Computed values

formula & space group & system & method & remark & result & experimental value \\
\hline
zinc-blende GaSb & F-43m & +2.4% shear strain between [001] and [110] & N12 & without LO-TO splitting & highest-frequency Γ mode without LO–TO splitting 221 cm⁻¹ & unstrained GaSb (zinc blende, F-43m): highest zone-centre phonon = 225.6 cm⁻¹ (Raman scattering) \\
CuAgGe$_2$N$_2$O$_2$ & Pm, monoclinic & - & DFT (PBEsol) & - & atomic volume 13.9 Å³ per atom & - \\
hexagonal YPdAl & P-62m & - & WC & doubtful: the average over energy may be far from the value at the Fermi level itself, and can even change the other way & average DOS within approximately ±0.2 eV of the Fermi level 0.688 states/eV per atom & - \\
SiGe$_3$ & Cmcm, orthorhombic & - & PET-MAD-S 1.6 (machine-learned potential) & - & formation enthalpy 0.00 eV atom⁻¹ & - \\
Ta$_3$C$_2$As & P6$_3$/mmc, hexagonal & - & DFT (PBEsol) & - & lowest ω$_{opt}$(Γ) (< 0 if imaginary) 59.25 cm⁻¹ & - \\
InPbTe & R$\bar{3}$m, rhombohedral & - & rVV10 & - & lowest ω$_{opt}$(Γ) (< 0 if imaginary) 14.43 cm⁻¹ & - \\
VMoS$_4$ & Amm2, orthorhombic & - & DFT-LDA & doubtful: it includes the strain energy of another functional's geometry & formation enthalpy -1.07 eV atom⁻¹ & - \\
SnTe$_3$ & P4/mmm, tetragonal & - & SCAN & - & atomic volume 31.6 Å³ per atom & - \\
YVS$_4$ & P$\bar{1}$, triclinic & at p = 1 GPa & HSE06+D3 & without LO-TO splitting & highest-frequency Γ mode without LO–TO splitting 556 cm⁻¹ & - \\
Sr$_2$CuGa$_3$ & Pmm2, orthorhombic & - & DFT (PBEsol) & without LO-TO splitting & highest-frequency Γ mode without LO–TO splitting 214 cm⁻¹ & - \\
Pb7CdTe8 & Pmmm & - & r²SCAN+rVV10 & doubtful: it includes the strain energy of another functional's geometry & formation enthalpy -0.47 eV atom⁻¹ & - \\
SrCaPCl & P3m1, trigonal & - & DFT (PBEsol) & - & bulk modulus 37 GPa & - \\
BaMg$_2$Sb$_2$ & I4/mmm, tetragonal & - & DFT (PBEsol) & - & atomic volume 29.8 Å³ per atom & BaMg2Sb2 (P-3m1): volume = 31.92 Å³/atom (diffraction) \\
YScCu2Ga2 & P-3m1 & - & hybrid DFT (HSE06) & - & average DOS within approximately ±0.2 eV of the Fermi level 0.315 states/eV per atom & - \\
V3Cu2 & I4/mmm & at 4 GPa & DFT (r2SCAN) & - & atomic volume 12.3 Å³ per atom & - \\
HfZn & P4/mmm, tetragonal & same cell size and shape as TiZn & DFT (r2SCAN) & - & ρ$_{0λ}$ within the basal plane 6.874 10⁻¹⁶ Ω m²; bulk resistivity × MFP, c direction 13.65 10⁻¹⁶ Ω m² & - \\
BaMnSO & P2$_1$/m, monoclinic & - & N12-SX & - & theoretical E$_g$ 2.75 eV & - \\
SnPbSi$_2$O$_8$ & Cmmm, orthorhombic & - & DFT (PBEsol) & - & bulk modulus 223 GPa & - \\
dimanganese nitride & P6$_3$/mmc, hexagonal & at p = 4 GPa & PBEsol+DMFT & - & theoretical E$_g$ 0.00 eV & - \\
tribromoborane & P6$_3$/m, hexagonal & at p = 2 GPa & rVV10 & - & atomic volume 25.9 Å³ per atom & BBr3 (P63/m) at ambient pressure: volume = 30.65 Å³/atom (diffraction) \\
SrSn$_2$ & I4$_1$/amd, tetragonal & - & hybrid DFT (HSE06) & doubtful: it includes the strain energy of another functional's geometry & formation enthalpy -0.42 eV atom⁻¹ & - \\
K$_2$HgPbO$_4$ & P2/m, monoclinic & - & hybrid DFT (HSE06) & - & theoretical smallest direct gap 1.491 eV & - \\
K$_2$GeF$_2$Cl$_4$ & I4/mmm, tetragonal & - & DFT (PBEsol) & without LO-TO splitting & highest-frequency Γ mode without LO–TO splitting 594 cm⁻¹ & - \\
HfAlS & P4/nmm, tetragonal & same cell size and shape as HfGaS & DFT (r2SCAN) & - & average DOS within approximately ±0.2 eV of the Fermi level 0.304 states/eV per atom; Drude plasma energy ħω_p averaged over directions 4.565 eV; in-plane Drude plasma frequency 5.498 eV; Drude ħω_p (c-axis component) 1.429 eV; orientation-averaged ρλ product 18.42 10⁻¹⁶ Ω m²; ρ$_{0λ}$ within the basal plane 13.24 10⁻¹⁶ Ω m² & - \\